First-principles data

HfSiN2O in Cm / DFT (LDA) (remark: doubtful: it includes the strain energy of another functional's geometry) / formation energy: -2.1 eV/atom
Pb2BiTaO6 in I4/m / MACE-MPA-0 (machine-learned potential) / formation energy: -1.9 eV/atom
CdZn5S5Se in P3m1 / DFT (PBE) / formation energy: -0.8 eV/atom
TiNb in Cmmm / MACE-MPA-0 (machine-learned potential) / formation energy: 0.0 eV/atom
Ga4Al2P3Sb3 in P-4m2, P-4m2 order with 44% unlike pairs / DFT (LDA) / formation energy: -0.2 eV/atom
wurtzite InSb in P63mc / DFT (PBE) / formation energy: -0.1 eV/atom [experiment: InSb (F-43m): formation enthalpy -30.5 kJ/mol]
Hg2Sb2Te5 in P3m1, P3m1 order with 29% unlike pairs / DFT (r2SCAN) (remark: doubtful: it includes the strain energy of another functional's geometry) / formation energy: 0.0 eV/atom
ZrGeSi2O8 in P3m1 / DFT (PBEsol) / formation energy: -2.6 eV/atom
KAs2 in Fd-3m / MACE-MPA-0 (machine-learned potential) / formation energy: -0.2 eV/atom [experiment: KAs2 (phase not stated): formation enthalpy -127.2 kJ/mol (298 K)]
In2Te3 in Immm / PET-OMat-S (machine-learned potential) (remark: doubtful: it includes the strain energy of another functional's geometry) / formation energy: -0.2 eV/atom [experiment: In2Te3 (F-43m): formation enthalpy -47 kcal/mol (298 K)]
RuCu in C2/m / DFT (LDA) (remark: doubtful: it includes the strain energy of another functional's geometry) / formation energy: 0.3 eV/atom
InGaTe2 in P4/mmm / DFT (PBEsol) / formation energy: -0.3 eV/atom
YNb in Pm-3m / PET-OMAD-S (machine-learned potential) / formation energy: 0.6 eV/atom
CsKPb2I6 in P4/mmm / DFT (PBEsol) / formation energy: -1.1 eV/atom
K2HgNiF6 in Fm-3m / PBE+U / formation energy: -2.4 eV/atom
CaAu2ZrSn2 in R3m / RPBE (remark: doubtful: it includes the strain energy of another functional's geometry) / formation energy: -0.6 eV/atom
TaNb3P4 in C2 / DFT (LDA) / formation energy: -1.1 eV/atom
TiNbN2 in I41/amd / DFT (LDA) (remark: doubtful: it includes the strain energy of another functional's geometry) / formation energy: -1.8 eV/atom
IrNi7Si4 in P-3m1 / revPBE / formation energy: -0.5 eV/atom
CdIn in Cmmm / PET-OMAD-S (machine-learned potential) / formation energy: 0.0 eV/atom
Cu2AsBr in R3m / r2SCAN+rVV10 (remark: doubtful: it includes the strain energy of another functional's geometry) / formation energy: -0.1 eV/atom
B2 CoHf / RPBE (remark: doubtful: it includes the strain energy of another functional's geometry) / formation energy: -0.4 eV/atom [experiment: formation enthalpy -95 kJ/mol, or -0.4923 eV/atom (experimental value quoted from Guo and Kleppa)]
YSc2In2N5 in Cm / DFT (PBE) / formation energy: -1.0 eV/atom
CaAl2 in P6/mmm, started as P-3m1 / PET-MAD-S 1.6 (machine-learned potential) / formation energy: -0.3 eV/atom [experiment: CaAl2 (Fd-3m): formation enthalpy -100 kJ/mol]
KAg2BN2 in I4/mmm / PBE+D3 (remark: doubtful: it includes the strain energy of another functional's geometry) / formation energy: 0.1 eV/atom
BAlNSb in Pmc21 / DFT (PBEsol) / formation energy: -0.2 eV/atom
NbMnC in Pnc2 / DFT (PBE) (remark: doubtful: it includes the strain energy of another functional's geometry) / formation energy: -0.2 eV/atom
WSiC2 in P3m1 / revTPSS (remark: doubtful: it includes the strain energy of another functional's geometry) / formation energy: 0.2 eV/atom
InGaSe2Te in P3m1 / DFT (LDA) / formation energy: -0.4 eV/atom
TaReSe4 in P-6m2 / DFT (LDA) (remark: doubtful: it includes the strain energy of another functional's geometry) / formation energy: -0.5 eV/atom
In3Ga2P2As3 in R3m / DFT (PBE) / formation energy: -0.3 eV/atom
Li4CaCdSn2 in R-3m / DFT (PBEsol) / formation energy: -0.4 eV/atom